{"formula": "ordered AlSb0.25P0.75", "sg": "#215", "xc": "GGA-PBEsol", "Poisson's ratio from the Hill-averaged bulk and shear moduli": 0.276, "Vickers hardness (empirical model) [GPa]": 6.049, "v_L (polycrystal) [km/s]": 6.587, "aggregate shear-wave velocity V_S [km/s]": 3.665, "elastic Debye temperature θ_D [K]": 430.7}
{"formula": "α-quartz SiO2", "sg": "#154", "xc": "GGA-PBE", "remark": "doubtful", "Poisson's ratio from the Hill-averaged bulk and shear moduli": 0.035, "observed": "Poisson's ratio = 0.077 (quartz, single crystal, isotropic average)"}
{"formula": "FeSi-type RuSi", "sg": "#198", "xc": "GGA-PBEsol", "Poisson's ratio from the Hill-averaged bulk and shear moduli": 0.293, "v_L (polycrystal) [km/s]": 6.735, "aggregate shear-wave velocity V_S [km/s]": 3.647, "elastic Debye temperature θ_D [K]": 516.7}
{"formula": "LiScCo4Se8", "sg": "#216", "xc": "GGA-PBEsol", "Poisson's ratio from the Hill-averaged bulk and shear moduli": 0.358, "v_L (polycrystal) [km/s]": 4.491, "aggregate shear-wave velocity V_S [km/s]": 2.110, "elastic Debye temperature θ_D [K]": 265.6}
{"formula": "SrMgTi2O6", "sg": "Fm-3m", "xc": "GGA-PBEsol", "Poisson's ratio from the Hill-averaged bulk and shear moduli": 0.264, "v_L (polycrystal) [km/s]": 8.687, "aggregate shear-wave velocity V_S [km/s]": 4.918, "elastic Debye temperature θ_D [K]": 722.2}
{"formula": "CsLiTa2O6", "sg": "Fm-3m", "case": "at 2.5 GPa", "xc": "GGA-PBEsol", "Poisson's ratio from the Hill-averaged bulk and shear moduli": 0.254, "v_L (polycrystal) [km/s]": 7.005, "aggregate shear-wave velocity V_S [km/s]": 4.022, "elastic Debye temperature θ_D [K]": 567.7}
{"formula": "cubic Laves phase CaNi2", "xc": "r²SCAN", "Poisson's ratio from the Hill-averaged bulk and shear moduli": 0.312, "v_L (polycrystal) [km/s]": 5.248, "aggregate shear-wave velocity V_S [km/s]": 2.742, "elastic Debye temperature θ_D [K]": 369.8}
{"formula": "RbCdF3", "sg": "#221", "case": "lattice parameters set to RbMnF3 values", "xc": "SevenNet-0 (machine-learned potential)", "Poisson's ratio from the Hill-averaged bulk and shear moduli": 0.378, "v_L (polycrystal) [km/s]": 5.083, "aggregate shear-wave velocity V_S [km/s]": 2.255, "elastic Debye temperature θ_D [K]": 300.0, "observed": "unstrained RbCdF3 (cubic perovskite, Pm-3m): Poisson's ratio = 0.316 (298 K, Hill average of single-crystal elastic constants, ultrasonic pulse); unstrained RbCdF3 (perovskite (cubic), Pm-3m): longitudinal speed of sound = 4.387 km/s (298 K, Hill average from single-crystal constants, ultrasonic pulse), transverse speed of sound = 2.274 km/s (298 K, Hill average from single-crystal constants, ultrasonic pulse), Debye temperature = 294.5 K (298 K, from elastic constants, from room-temperature elastic constants, Hill average)"}
{"formula": "Hf4CN3", "sg": "Pm-3m", "case": "at 7.5 GPa", "xc": "r²SCAN", "Poisson's ratio from the Hill-averaged bulk and shear moduli": 0.231, "v_L (polycrystal) [km/s]": 6.429, "aggregate shear-wave velocity V_S [km/s]": 3.804, "elastic Debye temperature θ_D [K]": 555.8}
{"formula": "PbTiO3", "sg": "Pm-3m", "case": "on the lattice of PbZrO3", "xc": "GGA-PBEsol", "Poisson's ratio from the Hill-averaged bulk and shear moduli": 0.229, "v_L (polycrystal) [km/s]": 4.684, "aggregate shear-wave velocity V_S [km/s]": 2.778, "elastic Debye temperature θ_D [K]": 378.0, "observed": "unstrained PbTiO3 (phase not stated): Poisson's ratio = 0.2 (approximate, ceramic with PbTiO3 main phase); unstrained PbTiO3 (P4mm): Debye temperature = 337 K (polycrystal, calorimetric, specific heat)"}
{"formula": "normal spinel Mg2SnO4", "sg": "Fd-3m", "xc": "r²SCAN", "Poisson's ratio from the Hill-averaged bulk and shear moduli": 0.300, "v_L (polycrystal) [km/s]": 7.235, "aggregate shear-wave velocity V_S [km/s]": 3.870, "elastic Debye temperature θ_D [K]": 574.4, "observed": "longitudinal speed of sound = 6.83 km/s (spinel, polycrystal), transverse speed of sound = 3.91 km/s (spinel, polycrystal)"}
{"formula": "BaSrNb2O6", "sg": "Fm-3m", "xc": "GGA-PBEsol", "Poisson's ratio from the Hill-averaged bulk and shear moduli": 0.291, "v_L (polycrystal) [km/s]": 7.009, "aggregate shear-wave velocity V_S [km/s]": 3.807, "elastic Debye temperature θ_D [K]": 533.9}
{"formula": "zinc-blende GaN", "xc": "GGA-PBE", "Poisson's ratio from the Hill-averaged bulk and shear moduli": 0.251, "Vickers hardness (empirical model) [GPa]": 15.48, "v_L (polycrystal) [km/s]": 7.226, "aggregate shear-wave velocity V_S [km/s]": 4.165, "elastic Debye temperature θ_D [K]": 605.4, "observed": "Knoop hardness = 1830 kgf/mm² (zincblende); GaN (P63mc): Poisson's ratio = 0.23 (biaxial strain, survey of literature data, x-ray lattice strain), longitudinal speed of sound = 7.8 km/s (from the single-crystal elastic constants), transverse speed of sound = 4.44 km/s (from the single-crystal elastic constants), Debye temperature = 600 K (298 K)"}
{"formula": "c-ZrO2", "xc": "GGA-PBEsol", "remark": "doubtful", "Poisson's ratio from the Hill-averaged bulk and shear moduli": 0.310, "v_L (polycrystal) [km/s]": 7.997, "observed": "Poisson's ratio = 0.31 (cubic, 298 K); ZrO2 (phase not stated): longitudinal speed of sound = 7020 m/s (ceramic, sample density 5.70 g/cm3)"}
{"formula": "Cu7Ni", "sg": "#225", "xc": "GGA-PBEsol", "Poisson's ratio from the Hill-averaged bulk and shear moduli": 0.335, "v_L (polycrystal) [km/s]": 5.266, "aggregate shear-wave velocity V_S [km/s]": 2.623, "elastic Debye temperature θ_D [K]": 391.7}
{"formula": "KPbCl3", "sg": "Pm-3m", "xc": "GGA-PBEsol", "Poisson's ratio from the Hill-averaged bulk and shear moduli": 0.343}
{"formula": "B3 MgTe", "xc": "revPBE+D3(BJ)", "Poisson's ratio from the Hill-averaged bulk and shear moduli": 0.375, "v_L (polycrystal) [km/s]": 3.699, "aggregate shear-wave velocity V_S [km/s]": 1.656, "elastic Debye temperature θ_D [K]": 174.7}
{"formula": "rock-salt CdSe", "xc": "GGA-PBE", "Poisson's ratio from the Hill-averaged bulk and shear moduli": 0.304, "v_L (polycrystal) [km/s]": 3.800, "aggregate shear-wave velocity V_S [km/s]": 2.016, "elastic Debye temperature θ_D [K]": 233.4, "observed": "CdSe (P63mc): Poisson's ratio = 0.37, longitudinal speed of sound = 3.63 km/s, transverse speed of sound = 1.59 km/s, Debye temperature = 181 K"}
{"formula": "Ti3Sn", "sg": "#221", "xc": "WC", "Poisson's ratio from the Hill-averaged bulk and shear moduli": 0.371}
{"formula": "cubic antiperovskite Sr3NBi", "xc": "r2SCAN+SOC", "Poisson's ratio from the Hill-averaged bulk and shear moduli": 0.172, "v_L (polycrystal) [km/s]": 4.208, "aggregate shear-wave velocity V_S [km/s]": 2.648, "elastic Debye temperature θ_D [K]": 284.2}
{"formula": "alpha-Sn", "sg": "#227", "xc": "vdW-DF-cx", "Poisson's ratio from the Hill-averaged bulk and shear moduli": 0.283, "Vickers hardness (empirical model) [GPa]": 3.152, "v_L (polycrystal) [km/s]": 3.512, "aggregate shear-wave velocity V_S [km/s]": 1.933, "elastic Debye temperature θ_D [K]": 195.6, "observed": "Debye temperature = 210 K (gray, calorimetric, low-temperature limit); Sn (I41/amd): Poisson's ratio = 0.33 (293 K, annealed), Vickers hardness = 7 kgf/mm² (microhardness), longitudinal speed of sound = 3300 m/s (293 K), transverse speed of sound = 1.67 km/s (polycrystal, 295 K)"}
{"formula": "spinel MgCr2S4", "case": "under 5 GPa pressure", "xc": "GGA-PBE", "Poisson's ratio from the Hill-averaged bulk and shear moduli": 0.376, "v_L (polycrystal) [km/s]": 6.455, "aggregate shear-wave velocity V_S [km/s]": 2.879, "elastic Debye temperature θ_D [K]": 369.4}
{"formula": "GaAs", "xc": "GGA-PBEsol", "Poisson's ratio from the Hill-averaged bulk and shear moduli": 0.242, "Vickers hardness (empirical model) [GPa]": 6.520, "v_L (polycrystal) [km/s]": 4.896, "aggregate shear-wave velocity V_S [km/s]": 2.857, "elastic Debye temperature θ_D [K]": 333.2, "observed": "Poisson's ratio = 0.24, Knoop hardness = 7.35 GPa (Knoop microindentation), longitudinal speed of sound = 5.2 km/s (293 K), transverse speed of sound = 3.35 km/s (single crystal, 300 K, piezoelectrically active shear mode), Debye temperature = 344 K (cubic)"}
{"formula": "cubic perovskite CaNbO3", "sg": "Pm-3m", "xc": "GGA-PBEsol", "Poisson's ratio from the Hill-averaged bulk and shear moduli": 0.345, "v_L (polycrystal) [km/s]": 7.685, "aggregate shear-wave velocity V_S [km/s]": 3.735, "elastic Debye temperature θ_D [K]": 536.8}
{"formula": "B2 CeMg", "sg": "#221", "xc": "GGA-PBE", "Poisson's ratio from the Hill-averaged bulk and shear moduli": 0.234}
{"formula": "Al4As3P", "sg": "P-43m", "xc": "GGA-PBEsol", "Poisson's ratio from the Hill-averaged bulk and shear moduli": 0.269, "Vickers hardness (empirical model) [GPa]": 5.965, "v_L (polycrystal) [km/s]": 6.130, "aggregate shear-wave velocity V_S [km/s]": 3.445, "elastic Debye temperature θ_D [K]": 403.2}
{"formula": "cubic SrTiO3", "sg": "Pm-3m", "xc": "r²SCAN", "Poisson's ratio from the Hill-averaged bulk and shear moduli": 0.226, "v_L (polycrystal) [km/s]": 8.257, "aggregate shear-wave velocity V_S [km/s]": 4.916, "elastic Debye temperature θ_D [K]": 707.8, "observed": "Poisson's ratio = 0.23, longitudinal speed of sound = 8.03 km/s (perovskite, isotropic aggregate value), transverse speed of sound = 4.78 km/s (perovskite structure, polycrystal), Debye temperature = 490 K"}
{"formula": "KLaZr2O6", "sg": "#225", "xc": "GGA-PBE", "Poisson's ratio from the Hill-averaged bulk and shear moduli": 0.271, "v_L (polycrystal) [km/s]": 7.198, "aggregate shear-wave velocity V_S [km/s]": 4.036, "elastic Debye temperature θ_D [K]": 549.2}
{"formula": "zinc-blende AlP", "case": "lattice parameters set to GaP values", "xc": "GGA-PBEsol", "Poisson's ratio from the Hill-averaged bulk and shear moduli": 0.287, "v_L (polycrystal) [km/s]": 8.020, "aggregate shear-wave velocity V_S [km/s]": 4.380, "elastic Debye temperature θ_D [K]": 534.8, "observed": "unstrained AlP (F-43m): Debye temperature = 687 K (300 K)"}
{"formula": "Mg3CuO4", "sg": "#221", "xc": "DFT-LDA", "Poisson's ratio from the Hill-averaged bulk and shear moduli": 0.222, "v_L (polycrystal) [km/s]": 8.669, "aggregate shear-wave velocity V_S [km/s]": 5.184, "elastic Debye temperature θ_D [K]": 819.9}
{"formula": "LiAgSe", "sg": "#216", "xc": "PBE+D3(BJ)", "Poisson's ratio from the Hill-averaged bulk and shear moduli": 0.361, "v_L (polycrystal) [km/s]": 3.707, "aggregate shear-wave velocity V_S [km/s]": 1.730, "elastic Debye temperature θ_D [K]": 216.2}
{"formula": "cubic Mg2Sn", "xc": "r2SCAN+D3(BJ)", "Poisson's ratio from the Hill-averaged bulk and shear moduli": 0.201, "v_L (polycrystal) [km/s]": 5.136, "aggregate shear-wave velocity V_S [km/s]": 3.143, "elastic Debye temperature θ_D [K]": 352.2, "observed": "Debye temperature = 340 K (from elastic constants, from measured elastic constants)"}